compound	space group	case	theory	remark	electron affinity [eV]	expt.
wurtzite GaP	P63mc	(11-20) surface, 5.7 Å film	HSE06@PBE	-	4.36	GaP (F-43m): electron affinity 3.75 eV
YNbO4	P21	(100) surface, 15.3 Å film	DFT-PBE	-	4.35	-
K2HgO2	I4/mmm	(110) surface, 8.3 Å film	HSE06@PBE	-	1.66	-
ferroelectric orthorhombic HfO₂	-	(100) surface, d_slab = 5.2 Å	DFT-PBE	-	3.20	HfO2 (phase not stated): electron affinity 2.7 eV
Hf3Zr2S10	C2/m	sheet, 1 layer	vdW-DF-C09	-	5.28	-
hexagonal CdSe	-	(101̄0) surface, d_slab = 15.2 Å	DFT-PBE	-	4.68	CdSe (wurtzite, P63mc): electron affinity 4.95 eV (300 K)
monoclinic ZrO₂	No. 14	(001) surface, d_slab = 10.4 Å	HSE06@PBE	-	2.78	ZrO2 (phase not stated): electron affinity 2.5 eV
LaTeF	No. 129	(100) surface, d_slab = 4.3 Å	DFT-PBEsol	-	3.40	-
quartz-type GeO₂	-	(0001) surface, d_slab = 7.6 Å	PBE0@PBE	-	4.67	-
ZrSn2S6	C2/m	sheet, 2 layers	DFT (LDA)	-	5.96	-
alpha-GeSe	No. 62	free-standing 2D crystal, 3-layer-thick film	DFT-HSE06	-	3.45	GeSe (Pnma): electron affinity 4.27 eV (ionisation energy less the band gap)
MoSSe	No. 186	free-standing 2D crystal, 1-layer-thick film	DFT-r2SCAN	doubtful	3.70	-
InGaAsSb	No. 160	(112̄0) surface, d_slab = 4.3 Å	DFT-PBE	-	3.60	-
InScO₃	No. 148	(0001) surface, d_slab = 14.2 Å	DFT-HSE06	-	2.47	-
BN	No. 187	free-standing 2D crystal, 1-layer-thick film	r2SCAN+rVV10	-	0.86	BN (cubic, F-43m): electron affinity -0.3 eV
SnRb₂F₆	No. 164	(101̄0) surface, d_slab = 5.4 Å	DFT (LDA)	-	2.11	-
SbGaSe₂S	-	free-standing 2D crystal	HSE06@PBE	doubtful	4.64	-
LuF₃	No. 164	(112̄0) surface, d_slab = 3.9 Å	WC	-	1.92	-
O1-NiO₂	No. 164	free-standing 2D crystal, 4-layer-thick film	LDA+U	-	7.44	-
KF	No. 225	(001) surface, d_slab = 8.1 Å	PBE+D3(BJ)	-	0.86	-
SiP	-	free-standing 2D crystal	DFT-PBE	-	3.95	-
GaSc₂N₃	No. 139	(110) surface, d_slab = 6.6 Å	DFT-PBEsol	-	2.68	-
ZnMgSe₂	No. 160	(112̄0) surface, d_slab = 6.2 Å	HSE06@PBE	-	3.36	-
paraguanajuatite (Bi₂Se₃)	-	free-standing 2D crystal, 1-layer-thick film	DFT (LDA)	-	5.08	-